First-principles data

La2Sc2Si3 (P-6m2), at 1.5 GPa; DFT-r2SCAN; lattice constant a 4.488 Å; lattice constant c 11.42 Å; density 3.768 g/cm³; mean distance to the nearest neighbour 2.687 Å; mean distance from the Sc site to its first shell of neighbours 2.766 Å
NbW$_3$Mo$_2$ (Amm2), uniaxial strain ε = +2.25% along [010]; DFT-PBEsol; calculated band gap 0.00 eV
Mn$_2$RuPtSb$_2$ (Pmn2$_1$); MACE-MPA-0 (machine-learned potential); formation energy -0.06 eV per atom
La2TiMnO6 (P4/mmm); DFT-PBE; volume 12.1 Å³ per atom
rhombohedral MoS$_2$; DFT (LDA); elastic constant C33 58.80 GPa; elastic constant C44 25.34 GPa; Poisson's ratio (Hill average) 0.210 [experiment: C33 = 48.3 GPa (extrapolated to the bulk, at room temperature, by Raman spectroscopy of interlayer modes, on thin flakes of 2 to 13 layers), C44 = 16.9 GPa (3-layer polytype, Raman interlayer shear modes)]
NbS$_2$, nanosheet; WC; calculated band gap 0.00 eV
Ta$_2$Si$_3$C$_3$Sn$_2$ (R3m); DFT (LDA); density of states within about 0.2 eV of the Fermi level 0.613 states/eV per atom
ordered Ga$_{0.25}$Sc$_{0.75}$N (Pm); DFT-PBEsol; density 4.269 g/cm³; mean distance to the nearest neighbour 2.060 Å; lattice constant a 4.476 Å; lattice constant b 3.585 Å; lattice constant c 6.318 Å; β of the conventional cell 90.02 °
MgSn$_3$O$_4$ (P4mm); rev-vdW-DF2; mean electron effective mass 0.49 electron masses
GeSi$_2$N$_4$ (Pm); MS2; mean electron effective mass 0.37 electron masses
NaMg$_4$LaBi$_4$ (P2/m); PBEsol+D3(BJ); calculated band gap 0.49 eV
ordered Sn$_{1.5}$Ge$_{1.5}$N$_4$ (C2), uniaxial strain ε = +0.5% along [100]; RPBE; mean electron effective mass 0.13 electron masses
ordered Hf$_{0.25}$Ti$_{0.75}$Si (P2$_1$/m), ordered, space group P21/m, 30% unlike pairs; MS2; calculated band gap 0.00 eV
TiMo$_3$N$_4$ (P$\bar{3}$m1), under biaxial strain of -1% in the (0001) plane; DFT (LDA); volume 9.4 Å³ per atom
VW$_3$Ge$_4$Si$_4$ (Imm2), pressurized to 7.5 GPa; TPSS; volume 13.6 Å³ per atom
monoclinic Na$_2$CO$_3$, under biaxial strain of +1.5% in the (001) plane; PBEsol+D3(BJ); calculated band gap 4.15 eV
NbWS$_2$Se$_2$ (P$\bar{6}$m2); DFT-r2SCAN; density of states within about 0.2 eV of the Fermi level 0.431 states/eV per atom
AlPb$_2$NbO$_6$ (I4mm), ordered, space group Amm2, 100% unlike pairs; DFT-r2SCAN; energy relative to the Pmm2 order -10.70 meV/atom
Au6SbAsO8 (P23); DFT-PBEsol; volume 14.4 Å³ per atom
CsCl-type RhMg; MACE-MPA-0 (machine-learned potential); bulk modulus 107 GPa
AgScSe$_2$ (I4$_1$/amd); PET-MAD-S 1.6 (machine-learned potential); volume 22.3 Å³ per atom
ordered W$_{0.5}$Mo$_{0.5}$Se$_{1.75}$Te$_{0.25}$ (Pm), +2% biaxial (001) strain at constant perpendicular cell length; PET-OMAD-S+D3(BJ) (machine-learned potential); energy relative to the unstrained cell 11.24 meV/atom; mean in-plane stress, positive in tension 4.452 GPa
rhombohedral KNbO$_3$; MACE-MPA-0 (machine-learned potential); volume 13.7 Å³ per atom [experiment: KNbO3 (P4mm): volume = 12.98 Å³/atom (diffraction)]
CuInTe2 (R-3m); DFT-PBEsol; formation energy -0.12 eV per atom [experiment: CuInTe2 (I-42d): formation enthalpy = -107.1 kJ/mol]
ScNbO4 (P-4m2); DFT-r2SCAN; hole mass (harmonic mean over directions) 1.322 m_e
HfCo$_2$ (Fd$\bar{3}$m); PET-OMat-S (machine-learned potential); longitudinal speed of sound in a polycrystal 4.665 km/s; transverse speed of sound in a polycrystal 2.432 km/s; elastic Debye temperature 340.6 K [experiment: Debye temperature = 368 K (from elastic constants)]
CdSnO$_2$ (P4mm); LDA (VWN); calculated band gap 0.73 eV
Ni$_3$Zn$_3$CrO$_8$ (C2/m); DFT-r2SCAN; largest spin moment on one atom 2.300 μB
Ga$_4$Al$_2$N$_3$P$_3$ (Cm); MACE-MPA-0 (machine-learned potential); bulk modulus 93 GPa
GaN$_5$O$_{14}$ (I$\bar{4}$), +4.5% biaxial (001) strain at constant perpendicular cell length; rev-vdW-DF2; calculated smallest direct gap 1.264 eV
B$_4$N$_3$As (Imm2); GFN1-xTB (tight binding) (remark: doubtful: it relaxed to a cell whose proportions differ from the given one's by over 8%); volume 10.3 Å³ per atom
Hf2SnGeO8 (Immm), +1% biaxial strain in the (100) plane, other dimensions held; DFT-r2SCAN; energy relative to the unstrained cell 3.339 meV/atom; mean in-plane stress, positive in tension 4.486 GPa